DFT results

## monoclinic C7Si5 (Cm, #8)
SevenNet-0 (machine-learned potential) results
cell volume per atom: 9.7 Å³/atom

## orthorhombic La2PdCuSi4 (Amm2, #38)
DFT (PBEsol) results
formation energy: -0.62 eV atom⁻¹

## cubic Li2AgAl (Fm-3m, #225)
PET-MAD-S 1.6 (machine-learned potential) results
lowest zone-center optical phonon frequency (negative if imaginary): 127.2 1/cm

## PbBi2TiO6 (Pmm2)
DFT (PBEsol) results
electron effective mass: 0.55 m_e

## ScInGa2O6 (R3), +1.5% biaxial strain in the (0001) plane, other dimensions held
DFT (PBEsol) results
electron effective mass: 0.27 m_e

## tetragonal CdPbS2 (P4/mmm, #123)
DFT (PBEsol) results
D(E) averaged from about 0.2 eV below to about 0.2 eV above E_F: 0.139 states/eV per atom

## orthorhombic W2TeO9 (Cmmm, #65), shear strain of +4.5% between the [100] and [001] directions
WC results
harmonic average of the effective mass of holes over crystal directions: 1.765 m_e

## orthorhombic ordered Mg0.25Zn0.75S (Pmm2, #25), (001) plane strained biaxially by +3%
SevenNet-0 (machine-learned potential) results
strain energy: 8.818 meV/atom
mean biaxial stress (tension positive): 2.200 GPa

## 3C-carborundum (F-43m, #216), +1.2% [001] uniaxial strain
MACE-MPA-0 (machine-learned potential) results
strain energy: 1.157 meV/atom
axial stress under uniaxial loading (tensile positive): 2.959 GPa

## tetragonal Ti7Ru3Al4 (P4mm, #99)
DFT (PBE) results
D(E) averaged from about 0.4 eV below to about 0.4 eV above E_F: 0.824 states/eV per atom

## trigonal Li4Ga4S3Se5 (P3m1, #156), constrained to the In4Ga4S3Se5 lattice
optB86b-vdW results
computed band gap: 0.00 eV

## TiMo4 (R-3m)
DFT (PBEsol) results
D(E) averaged from about 0.2 eV below to about 0.2 eV above E_F: 0.902 states/eV per atom

## orthorhombic CdTiO2Cl2 (Pmm2, #25)
PBE+D3(BJ) results
cell volume per atom: 18.1 Å³/atom

## monoclinic BeZnSTe (Cm, #8)
DFT (PBEsol) results
harmonic average of the effective mass of holes over crystal directions: 0.311 m_e

## zinc blende aluminium nitride
DFT (PBE) results
mean electronic dielectric constant ε_∞: 4.618
directionally averaged long-wavelength refractive index: 2.149
extraordinary minus ordinary refractive index: 0.000
experimental value: electronic permittivity 4.2 (zinc blende); AlN (wurtzite, P63mc): refractive index 2.2 (300 K)

## monoclinic NiAl5 (C2/m, #12)
PET-OMat-S (machine-learned potential) results
incompressibility: 99 GPa

## CuAu-I-type GaAs0.5Sb0.5
DFT (PBE) results
remark: doubtful
stiffness matrix element C44: 37.91 GPa
Poisson's ratio (Voigt–Reuss–Hill average): 0.270
theoretical Vickers hardness (H_v, empirical model): 4.199 GPa
longitudinal wave velocity of the polycrystalline aggregate: 4.123 km s⁻¹
polycrystalline transverse sound velocity: 2.313 km s⁻¹
elastic-constant Debye temperature T_D: 256.0 K

## Ti3Ge2Si (P63/mmc)
PET-MAD-S 1.6 (machine-learned potential) results
G_Hill: 47.34 GPa
aggregate Young's modulus Y (VRH): 124.5 GPa
stiffness matrix element C11: 141.3 GPa
stiffness matrix element C12: 84.71 GPa
stiffness matrix element C13: 102.5 GPa
stiffness matrix element C33: 152.9 GPa

## monoclinic Cs4SnO4 (C2/c, #15)
MACE-MPA-0 (machine-learned potential) results
G_Hill: 7.83 GPa
aggregate Young's modulus Y (VRH): 21.41 GPa
Poisson's ratio (Voigt–Reuss–Hill average): 0.366
longitudinal wave velocity of the polycrystalline aggregate: 2.777 km s⁻¹
polycrystalline transverse sound velocity: 1.276 km s⁻¹
elastic-constant Debye temperature T_D: 142.0 K

## orthorhombic ordered W0.5Mo0.5N (Imm2, #44)
DFT (PBEsol) results
cell volume per atom: 10.1 Å³/atom

## monoclinic MgHgZn2Te4 (Cm, #8)
DFT (PBE) results
electron effective mass: 0.06 m_e

## orthorhombic AgCuAu2Sn2 (Immm, #71), ε = +1.5% along [001], all other strain components zero
DFT (PBE) results
D(E) averaged from about 0.2 eV below to about 0.2 eV above E_F: 0.365 states/eV per atom

## monoclinic La2Si2O7 (lanthanum pyrosilicate) (P2_1/m, #11), (001) plane strained biaxially by +1%
HSE06 hybrid DFT results
computed band gap: 6.67 eV

## Hf2Sn2S7Se (Cm)
SevenNet-l3i5 (machine-learned potential) results
remark: without LO-TO splitting
highest-frequency Γ mode without LO–TO splitting: 309 1/cm

## cubic K2RbBiCl6 (Fm-3m, #225), under an applied pressure of 1.5 GPa
optB88-vdW results
cell volume per atom: 35.2 Å³/atom

## Ba8As4OH2 (I4/mmm)
DFT (PBEsol) results
stiffness matrix element C33: 83.00 GPa
stiffness matrix element C44: 13.57 GPa
Poisson's ratio (Voigt–Reuss–Hill average): 0.283
longitudinal wave velocity of the polycrystalline aggregate: 3.550 km s⁻¹
polycrystalline transverse sound velocity: 1.953 km s⁻¹
elastic-constant Debye temperature T_D: 209.2 K

## orthorhombic Ba3CaV4O12 (Pmmm, #47)
PBE+U results
cell volume per atom: 12.4 Å³/atom

## trigonal ordered Al0.5In0.5Sb (P3m1, #156)
DFT (PBEsol) results
D(E) averaged from about 0.4 eV below to about 0.4 eV above E_F: 0.407 states/eV per atom

## rhombohedral LaDyAl2O6 (R32, #155)
SevenNet-0 (machine-learned potential) results
remark: without LO-TO splitting
highest-frequency Γ mode without LO–TO splitting: 731 1/cm

## hexagonal Sc2In (P6_3/mmc, #194)
r2SCAN meta-GGA results
D(E) averaged from about 0.2 eV below to about 0.2 eV above E_F: 1.240 states/eV per atom

## macedonite (lead(II) titanate)
r2SCAN meta-GGA results
cell volume per atom: 13.2 Å³/atom
experimental value: volume 12.62 Å³/atom (298 K, diffraction)

## cubic K2SeBr6 (potassium hexabromoselenate(IV)) (Fm-3m, #225)
GLLB-SC results
computed band gap: 2.98 eV